{"formula": "CaY2Te2Se2", "sg": "P2/m", "xc": "HSEsol", "volume [Å³ per atom]": 30.8}
{"formula": "orthorhombic Pd3Ag2HgTe2", "sg": "Pmma, no. 51", "xc": "r2SCAN+rVV10", "volume [Å³ per atom]": 19.3}
{"formula": "Fe2Hf5O13", "sg": "C2/m", "xc": "PBE", "volume [Å³ per atom]": 13.9}
{"formula": "orthorhombic La2GaGe2", "sg": "Amm2, no. 38", "xc": "r²SCAN", "volume [Å³ per atom]": 24.9}
{"formula": "moganite (silica)", "sg": "C2/c, no. 15", "xc": "r²SCAN", "volume [Å³ per atom]": 12.7, "lab value": "volume 12.67 Å³/atom (298 K, diffraction)"}
{"formula": "trigonal Li2NdTe2", "sg": "P-3m1, no. 164", "xc": "r2SCAN+rVV10", "volume [Å³ per atom]": 26.4}
{"formula": "hexagonal Na5Hg3", "sg": "P63/mcm, no. 193", "xc": "PBE", "volume [Å³ per atom]": 29.1}
{"formula": "orthorhombic CeMn2Ni3", "sg": "Cmmm, no. 65", "xc": "r²SCAN", "volume [Å³ per atom]": 15.2}
{"formula": "rhombohedral Ca2BC2N2(CN)", "sg": "R3m, no. 160", "xc": "r²SCAN", "volume [Å³ per atom]": 16.6}
{"formula": "tetragonal ordered Mn3Ga0.5Al0.5C", "sg": "P4/mmm, no. 123", "xc": "r²SCAN", "volume [Å³ per atom]": 12.5}
{"formula": "monoclinic PbBiO2I (lead bismuth oxyiodide)", "sg": "C2/m, no. 12", "xc": "HSE06", "volume [Å³ per atom]": 22.8}
{"formula": "Mn2Fe2Ge", "sg": "P4/nmm", "xc": "r²SCAN", "volume [Å³ per atom]": 13.2}
{"formula": "orthorhombic Mn2Ru", "sg": "Pnma, no. 62", "xc": "r²SCAN", "volume [Å³ per atom]": 13.8}
{"formula": "tetragonal Mn3Ge", "xc": "r²SCAN", "volume [Å³ per atom]": 12.8}
{"formula": "tetragonal Tl2MnPdF6", "sg": "P4/mmm, no. 123", "xc": "r2SCAN+U", "volume [Å³ per atom]": 15.6}
{"formula": "triclinic TlLu2SCl5", "sg": "P-1, no. 2", "xc": "PBE", "volume [Å³ per atom]": 29.8}